Simulation summary

compound; symmetry; system; functional; result; experiment
CSi2O6; #5; -; PBEsol+D3(BJ); hole effective mass mh* harmonically averaged over directions 2.721 m0; -
KLaNBr; #160; -0.8% equibiaxial strain in (11-20); PET-OMat-S+D3(BJ) (machine-learned potential); mean atomic volume 24.7 Å³ per atom; -
ringwoodite (magnesium orthosilicate); -; -; HSE06@PBE; calculated min. direct gap 6.957 eV; Mg2SiO4 (forsterite, Pnma): band gap 8.7 eV (300 K, normal-incidence specular reflectance)
intermetallic RuFeIn2; #123; pressurized to 6 GPa; MACE-MPA-0 (machine-learned potential); mean atomic volume 16.1 Å³ per atom; -
Mn2SiTeO7; #8; -; WC; net magnetic moment μ 0.73 Bohr magnetons per atom; -
beta-manganese pyrovanadate; -; -; PBE+U; mean atomic volume 13.3 Å³ per atom; volume 12.85 Å³/atom (diffraction)
SrPbSn2O6; P4/mmm; -; DFT (PBE); mean atomic volume 13.9 Å³ per atom; -
strontium zirconium ruthenium oxide (Sr2ZrRuO6); #87; -; DFT (PBEsol); net magnetic moment μ 0.20 Bohr magnetons per atom; -